According to r2SCAN+D3(BJ), Au4Si [#121] has a volume of 17.7 Å³/atom.

At the LDA level, Ca2Ag [#139] shows a volume of 27.9 Å³/atom.

At the HSE06 level, Ta2Ti3Mn [R-3m] shows a volume of 15.9 Å³/atom.

According to rMS-RPBEl, SrPdSn3 [#42] has a volume of 26.5 Å³/atom. When SrPdSn3 (I4mm) is measured, the volume is 25.77 Å³/atom (diffraction).